Calculated properties

## PbZnLi2O4 (space group No. 121)
HSE06 hybrid DFT results
calculated energy band gap: 2.39 eV

## Sn2MgBeAs4 (space group No. 121)
HSE06 hybrid DFT results
calculated energy band gap: 0.84 eV

## rock-salt cadmium(II) selenide
HSE06 hybrid DFT results
remark: doubtful
calculated energy band gap: 0.38 eV
observed: CdSe (phase not stated): band gap = 1.74 eV (direct, approximate)

## LaKO2 (space group No. 194)
HSE06 hybrid DFT results
calculated energy band gap: 5.27 eV

## InAgMg2Se4 (space group No. 121), +1.5% biaxial strain in the (100) plane
WC results
calculated energy band gap: 0.97 eV

## ZnMgO2 (space group No. 12)
HSE06 hybrid DFT results
calculated energy band gap: 4.03 eV
observed: Mg0.5Zn0.5O (alloy): band gap = 4.5 eV (film, metastable solid solution)

## Rh2CuSi (space group Fm-3m)
rev-vdW-DF2 results
calculated energy band gap: 0.00 eV

## Ga2SrGe2O8 (space group No. 147)
r2SCAN meta-GGA results
calculated energy band gap: 3.70 eV

## ZnAl2SiN4 (space group I-42m)
HSE06 hybrid DFT results
calculated energy band gap: 4.53 eV

## MgTi2O5 (magnesium dititanate) (space group No. 63)
B3LYP results
calculated energy band gap: 4.79 eV
observed: band gap = 3.4 eV (pseudobrookite)

## W2HfN (space group No. 129)
DFT (PBEsol) results
calculated energy band gap: 0.00 eV

## GeSi10C (space group No. 156)
SOGGA results
calculated energy band gap: 0.00 eV

## GaAl4N5 (space group No. 71), -3.6% biaxial strain in the (001) plane, other dimensions held
HSE06 hybrid DFT results
calculated energy band gap: 4.84 eV

## Ga2Li2Se3Te (space group No. 5), +2% biaxial strain in the (010) plane, other dimensions held
mBEEF results
calculated energy band gap: 2.47 eV

## SnSi4Ge2C (space group No. 6), +2% biaxial strain in the (001) plane, other dimensions held
r2SCAN+SOC results
calculated energy band gap: 0.00 eV

## Ru3As2 (space group No. 164), on the lattice of Ru3P2
HSE06 hybrid DFT results
calculated energy band gap: 0.00 eV

## Ca2SrSSe2 (space group No. 71), -2.4% biaxial strain in the (001) plane
HSE06 hybrid DFT results
calculated energy band gap: 2.83 eV

## Sr2TeBr2 (space group No. 12)
HSE06+D3(BJ) results
calculated energy band gap: 3.58 eV

## Sb2Se2Te (space group R-3m), at 1.5 GPa
HSE06+D3(BJ) results
calculated energy band gap: 0.51 eV

## CuAsS (space group No. 164), on the lattice of CuAsSe
r2SCAN+SOC results
calculated energy band gap: 0.00 eV

## wurtzite AlAs (space group P63mc), at 1 GPa
HSE03 results
calculated energy band gap: 2.24 eV
observed: AlAs (F-43m) at ambient pressure: band gap = 2.16 eV

## VHfSe2Te2 (space group No. 10)
HSE06+D3(BJ) results
calculated energy band gap: 0.00 eV

## Li2LuYSe4 (space group P2/m)
DD-PBE0 results
calculated energy band gap: 2.61 eV

## HfGe (space group Fm-3m)
PBEsol+SOC results
calculated energy band gap: 0.00 eV
observed: HfGe (Pnma): band gap = 0 eV (metallic, no gap)